Computed values

- BAs3O6 [P1, No. 1]: HSE06 V/N 20 Å3/atom
- CuNbSe2 [Pnnm, No. 58]: r2SCAN+rVV10 V/N 19 Å3/atom
- Sc2ZrMoN4 [Pmmn]: r2SCAN V/N 11 Å3/atom
- NiPdF6 [R-3, No. 148]: r2SCAN+U V/N 12 Å3/atom
- HgBe3Br6 [R-3, No. 148]: r2SCAN+rVV10 V/N 28 Å3/atom
- Hf4Ge5Se5 [I4/mmm]: r2SCAN+rVV10 V/N 19 Å3/atom
- BeGeN2 [Pna21, No. 33]: r2SCAN V/N 9 Å3/atom
- Mg2ZnTeS2 [Cmc21, No. 36]: r2SCAN V/N 25 Å3/atom
- Zr4VN [C2/c]: r2SCAN V/N 19 Å3/atom
- NbAl2 [Cmmm]: r2SCAN V/N 16 Å3/atom
- VW2O6 [P42/mnm, No. 136]: r2SCAN V/N 11 Å3/atom
- MgZnI4 [Pnma, No. 62]: r2SCAN+rVV10 V/N 36 Å3/atom
- YScCu5Be2Al3 [C2, No. 5]: r2SCAN V/N 14 Å3/atom
- TlTiSbO6 [P312, No. 149]: r2SCAN V/N 12 Å3/atom
- NiCo7Sn11Sb2Te11 [P-1, No. 2]: r2SCAN V/N 24 Å3/atom
- claudetite I (arsenic trioxide): r2SCAN+rVV10 V/N 15 Å3/atom [experiment: volume = 15.74 Å³/atom (diffraction)]
- LaAl3C3 [P63mc, No. 186]: r2SCAN V/N 14 Å3/atom
- Rb3Ac2AuS4 [P21/c, No. 14]: r2SCAN V/N 35 Å3/atom
- BaEr3Ir7Si7 [P4/nmm, No. 129]: r2SCAN V/N 18 Å3/atom
- K2W2O7 (potassium ditungstate) [P21/c, No. 14]: r2SCAN V/N 15 Å3/atom [experiment: volume = 14.36 Å³/atom (diffraction)]
- Cs8TaNbAs2S6 [R3, No. 146]: HSE06+D3 V/N 37 Å3/atom
- Nb12Sb7Te21 [R3m, No. 160]: r2SCAN V/N 24 Å3/atom
- Bi2MgCdZnI12 [P312, No. 149]: r2SCAN V/N 40 Å3/atom
- U4Zr5C9 [P-3m1, No. 164]: r2SCAN V/N 14 Å3/atom
- AuGa2AlAs2Te2 [P-4m2, No. 115]: r2SCAN+rVV10 V/N 26 Å3/atom
- Mg16Hf15RuN32 [P-4m2, No. 115]: r2SCANh V/N 11 Å3/atom
- GaAsO4 (gallium arsenate) [I-4, No. 82]: HSEsol V/N 16 Å3/atom [experiment: GaAsO4 (P3121): volume = 13.63 Å³/atom (293 K, diffraction)]
- V5Ru [Cmmm, No. 65]: r2SCAN V/N 13 Å3/atom
- Li2V7S8 [P-3m1, No. 164]: r2SCAN V/N 16 Å3/atom
- Zr5Ta4C5N4 [I4/mmm, No. 139]: r2SCAN V/N 12 Å3/atom
- AgScHfO4 [Pmc21, No. 26]: r2SCAN V/N 12 Å3/atom
- Na18LiMg17RhBi17 [Pm, No. 6]: r2SCAN+rVV10 V/N 28 Å3/atom